{"formula": "GaAlNAs", "sg": "P3m1", "case": "+0.75% uniaxial strain along [0001]", "xc": "DFT-PBE", "atomic volume [Å3/atom]": 16.6}
{"formula": "AuSn2Sb2", "sg": "C222, orthorhombic", "case": "-1.5% strain applied along the [100] axis", "xc": "PET-OMat-S (machine-learned potential)", "atomic volume [Å3/atom]": 26.7}
{"formula": "ScGeSbTe4", "sg": "Cmme, orthorhombic", "xc": "revPBE", "remark": "doubtful: it includes the strain energy of another functional's geometry", "ΔHf [eV per atom]": -0.38}
{"formula": "ordered Mg0.5Zn0.5O", "sg": "R-3m, rhombohedral", "case": "-1.5% (0001) biaxial strain", "experiment": "Mg0.5Zn0.5O (alloy, P63mc): band gap 4.5 eV (film)", "xc": "DFT-PBE", "theoretical direct gap Eg,dir [eV]": 3.086}
{"formula": "Sc2LuAlO6", "sg": "R3, rhombohedral", "xc": "DFT-PBE", "atomic volume [Å3/atom]": 11.6}
{"formula": "Al4P3As", "sg": "Amm2", "case": "+2% biaxial strain in the (001) plane", "xc": "DFT-PBE", "remark": "without LO-TO splitting", "highest optical phonon frequency at Γ [cm⁻¹]": 407}
{"formula": "Al5GaN6", "sg": "P31m, trigonal", "case": "-1.5% strain applied along the [0001] axis", "xc": "DFT-PBEsol", "static dielectric constant": 8.8}
{"formula": "Fe13Mn3", "sg": "P4/mmm", "xc": "MEAM (force field)", "bulk elastic modulus [GPa]": 165}
{"formula": "ordered Mg0.75Zn0.25O", "sg": "Pm-3m, cubic", "case": "+2% (001) biaxial strain", "xc": "PET-OMat-S (machine-learned potential)", "remark": "without LO-TO splitting", "highest optical phonon frequency at Γ [cm⁻¹]": 525}
{"formula": "Ga4As3N", "sg": "P-43m, cubic", "xc": "optB86b-vdW", "remark": "doubtful", "near-Fermi-level density of states (DOS, window half-width ≈ 0.2 eV) [states/eV per atom]": 0.093}
{"formula": "ordered Mg0.5Cd0.5Te", "sg": "R3m, rhombohedral", "xc": "DFT (LDA)", "theoretical direct gap Eg,dir [eV]": 0.997}
{"formula": "MoRuSi", "sg": "P-62m, hexagonal", "xc": "PET-OMat-S (machine-learned potential)", "bulk elastic modulus [GPa]": 242}
{"formula": "lanthanum oxyselenide", "sg": "P-3m1, trigonal", "xc": "DFT-PBEsol", "remark": "without LO-TO splitting", "highest optical phonon frequency at Γ [cm⁻¹]": 387}
{"formula": "CdMgV4O8", "sg": "F-43m, cubic", "xc": "DFT (LDA)", "atomic volume [Å3/atom]": 10.2}
{"formula": "Fe2BiAsO6", "sg": "R3, rhombohedral", "case": "+3% (0001) biaxial strain", "xc": "DFT-PBEsol", "total magnetic moment per atom [μ_B/atom]": 0.60}
{"formula": "Al4P3Sb", "sg": "Cm", "xc": "DFT (r2SCAN)", "lowest q = 0 optical phonon frequency ν_opt (minus sign if imaginary) [cm⁻¹]": 76.70}
{"formula": "lithium aluminum chloride", "case": "isolated sheet", "xc": "hybrid DFT (HSE06)", "theoretical direct gap Eg,dir [eV]": 6.085}
{"formula": "Ta2NbN3", "sg": "P-6, hexagonal", "case": "biaxially strained by +2% in the (10-10) plane, cell otherwise fixed", "xc": "DFT-PBEsol", "remark": "doubtful: the average over energy may be far from the value at the Fermi level itself, and can even change the other way", "near-Fermi-level density of states (DOS, window half-width ≈ 0.2 eV) [states/eV per atom]": 0.115}
{"formula": "gahnite (zinc aluminate)", "case": "biaxially strained by +2.4% in the (001) plane, cell otherwise fixed", "xc": "rSCAN", "electron effective mass m* [m₀]": 0.35}
{"formula": "AuCu3-type ScIn3", "sg": "Pm-3m, cubic", "case": "-2.4% strain applied along the [111] axis", "experiment": "unstrained ScIn3 (Cu3Au type, Pm-3m): a = 4.477 Å", "xc": "DFT-PBEsol", "lattice parameter a [Å]": 4.441, "mass per unit volume [g/cm^3]": 7.385, "nearest-neighbor distance averaged over all atoms [Å]": 3.108, "minimum first-shell distance around In [Å]": 3.108, "distance from indium to the furthest atom in its first coordination sphere [Å]": 3.173, "average strain perpendicular to the loading direction [%]": 0.722}
{"formula": "TaW", "sg": "P3m1, trigonal", "xc": "DFT (r2SCAN)", "atomic volume [Å3/atom]": 17.5}
{"formula": "B2 TiRu", "sg": "Pm-3m, cubic", "case": "+0.8% (110) biaxial strain", "xc": "DFT (r2SCAN)", "lowest q = 0 optical phonon frequency ν_opt (minus sign if imaginary) [cm⁻¹]": 219.4}
{"formula": "Sb2GaP3", "sg": "P-6m2, hexagonal", "xc": "WC", "atomic volume [Å3/atom]": 25.2}
{"formula": "WMo2N3", "sg": "C2/m", "case": "+5.4% shear strain between [100] and [010]", "xc": "DFT (LDA)", "near-Fermi-level density of states (DOS, window half-width ≈ 0.4 eV) [states/eV per atom]": 0.473}
{"formula": "ordered AlP0.5As0.5", "sg": "R3m, rhombohedral", "case": "biaxially strained by +3% in the (0001) plane, cell otherwise fixed", "xc": "DFT-PBEsol", "theoretical band gap [eV]": 1.34}
{"formula": "CoNiAl", "sg": "P3m1, trigonal", "case": "-0.75% (10-10) biaxial strain", "xc": "DFT-PBEsol", "cell length c [Å]": 5.801, "mass per unit volume [g/cm^3]": 7.079, "nearest-neighbor distance averaged over all atoms [Å]": 2.443, "minimum first-shell distance around Co [Å]": 2.442, "distance from cobalt to the furthest atom in its first coordination sphere [Å]": 2.608, "strain perpendicular to the (10-10) plane [%]": 0.663}
{"formula": "W2MoN3", "sg": "P-6m2, hexagonal", "case": "+1% (0001) biaxial strain", "xc": "PET-MAD-S 1.6 (machine-learned potential)", "lowest q = 0 optical phonon frequency ν_opt (minus sign if imaginary) [cm⁻¹]": 61.62}
{"formula": "cubic SbNa3", "xc": "DFT (r2SCAN)", "hole effective mass mh* harmonically averaged over directions [m₀]": 0.286}
{"formula": "NaKGeF6", "sg": "F-43m", "xc": "PET-MAD-S 1.6 (machine-learned potential)", "remark": "without LO-TO splitting", "highest optical phonon frequency at Γ [cm⁻¹]": 622}
{"formula": "PbSi5C6", "sg": "P3m1, trigonal", "xc": "GFN1-xTB (tight binding)", "electron effective mass m* [m₀]": 0.73}
{"formula": "GaAl4P3As2", "sg": "Imm2, orthorhombic", "case": "biaxially strained by +3% in the (001) plane, cell otherwise fixed", "xc": "CHGNet 0.3.0 (machine-learned potential)", "strain energy [meV per atom]": 15.19, "mean in-plane stress σ∥ (positive = tensile) [GPa]": 3.549}
{"formula": "ZrCrN2", "sg": "P4/mmm, tetragonal", "xc": "DFT-PBEsol", "atomic volume [Å3/atom]": 10.5}